DFT results

1. monoclinic MoW₄ (C2/m, monoclinic): PBE average distance from the Mo site to its 8 nearest neighbors 2.753 angstrom
2. monoclinic Ge₅Si₇ (Cm, monoclinic), +1% biaxial strain parallel to (001), zero out-of-plane strain: Tersoff (force field) energy difference ΔE with respect to the unstrained lattice 2.641 meV per atom, average in-plane stress (tensile positive) 1.972 GPa
3. tetragonal O₂Ti (P4₂/nmc, tetragonal): PBE (remark: doubtful) V/N 10 Å^3/atom [expt.: O2Ti (P42/mnm): volume 10.38 Å³/atom (diffraction)]
4. monoclinic CdO₆Sn₅ (Cm, monoclinic): PBE+D3(BJ) lattice constant a 10.31 angstrom, unit-cell edge length b 5.457 angstrom, lattice constant c 7.667 angstrom, mass per unit volume 6.394 g/cc, ⟨d_NN⟩ 2.202 angstrom, interaxial angle β in the conventional cell 105.1 °
5. monoclinic HfPtS₄ (P2/m, monoclinic), +1.6% axial strain in the [001] direction: rev-vdW-DF2 (remark: doubtful) direction-averaged hole mass m_h (harmonic mean) 0.648 m₀
6. rhombohedral GaO₆Sc₃ (R3, rhombohedral): PBEsol0 calculated minimum direct band gap 6.978 eV
7. tetragonal perovskite O₃PbV, ε_biax = -0.8% in the (110) plane: PET-OMat-S (machine-learned potential) energy difference ΔE with respect to the unstrained lattice 0.739 meV per atom, average in-plane stress (tensile positive) -1.056 GPa
8. monoclinic TaW₃ (P2/m, monoclinic): SevenNet-0 (machine-learned potential) ΔE_f -0.2 eV/atom